Computed values

[DD-RSH-CAM with spin-orbit coupling] zincblende ZnTe: calculated VBM–CBM gap = 2.51 eV [measured: band gap 2.3 eV (bulk)]
[HSE06] monoclinic Cs4Sn3I2Br10 (space group Cm): calculated VBM–CBM gap = 0.80 eV
[HSE06] RbBeSb (space group C2/m): calculated VBM–CBM gap = 1.42 eV
[HSE06] triclinic Sr3(SO4)2(TeO3) (space group P1): calculated VBM–CBM gap = 6.11 eV
[r²SCAN+D4] NbSiSe4Br4 (space group P-1): calculated VBM–CBM gap = 1.14 eV
[HSE06] monoclinic Be3HCl5 (space group Cc): calculated VBM–CBM gap = 7.67 eV
[HSE06] tetragonal Ca3BN3 (space group P4/mmm): calculated VBM–CBM gap = 1.33 eV
[r2SCAN] orthorhombic Gd2AlSi2 (space group Immm): calculated VBM–CBM gap = 0.00 eV
[r²SCAN+rVV10] tetragonal Rb2CuAuBr6 (space group I4/mmm): calculated VBM–CBM gap = 0.29 eV
[r2SCAN] cubic RbPtTl3 (space group Pm-3m): calculated VBM–CBM gap = 0.00 eV
[HSE06] tetragonal BaAg2S2 (space group I4/mmm): calculated VBM–CBM gap = 1.87 eV
[HSE06] monoclinic SiHF3 (space group C2/m): calculated VBM–CBM gap = 9.70 eV
[HSE06] orthorhombic K2NiAs2 (space group Cmcm): calculated VBM–CBM gap = 1.71 eV
[HSE06] orthorhombic Sr3SnH2 (space group Cmcm): calculated VBM–CBM gap = 0.57 eV
[HSE06] tetragonal BaTe3 (space group P-421m): calculated VBM–CBM gap = 1.50 eV
[r2SCAN] Zr2B (space group P63/mmc): calculated VBM–CBM gap = 0.00 eV
[r²SCAN+rVV10] orthorhombic Na2CdGe2S6 (space group Fdd2): calculated VBM–CBM gap = 2.73 eV
[HSE06] cubic Ba2AgBi (space group Fm-3m): calculated VBM–CBM gap = 0.29 eV
[r2SCAN] tetragonal Li3FeSb2 (space group I-42d): calculated VBM–CBM gap = 0.57 eV
[HSE06] KSmGeSe4 (space group P21) (remark: 4f levels left out): calculated VBM–CBM gap = 2.64 eV [measured: band gap 2.2 eV]
[HSE06] orthorhombic Li2BO2F (space group Pmc21): calculated VBM–CBM gap = 7.32 eV
[HSE06] PrAuBi2 (space group P4/nmm) (remark: 4f levels left out): calculated VBM–CBM gap = 0.00 eV
[HSE06+D3] HfGeBr6 (space group R3): calculated VBM–CBM gap = 3.61 eV
[HSE06] Li6Pb2O5 (space group C2/m): calculated VBM–CBM gap = 3.57 eV